First-principles data

formula & symmetry & method & shear modulus G [GPa] & Young's modulus E [GPa] & lab value \\
\hline
RbHgZnF6 & F-43m & r²SCAN & 27 & 72 & - \\
Mg5SnO10B2 & #10 & r²SCAN & 88 & 220 & - \\
Ti2MoSi & Ama2 & r²SCAN & 77 & 202 & - \\
Al4Cu3SmO12 & #204 & r2SCAN+U & 152 & 373 & - \\
ZnF2 & Pa-3 & r²SCAN & 49 & 130 & ZnF2 (rutile, P42/mnm): shear modulus = 39.33 GPa (298 K, Hill average of single-crystal constants, ultrasonic pulse) \\
RuSrO3 & #63 & r²SCAN & 93 & 235 & RuSrO3 (Pnma): shear modulus = 60.1 GPa (sound velocities), Young's modulus = 161 GPa (sound velocities) \\
MgIn2Se4 & R-3m & r2SCAN+rVV10 & 16 & 41 & - \\
OsSr2C2 & #62 & PBEsol & 34 & 83 & - \\
FeGaF6 & R-3 & r2SCAN+U & 44 & 92 & - \\
Mo5N4 & #166 & r²SCAN & 160 & 417 & - \\
Lu3GdO6 & #206 & r²SCAN & 70 & 184 & - \\
Al4Pt & #12 & r²SCAN & 71 & 177 & - \\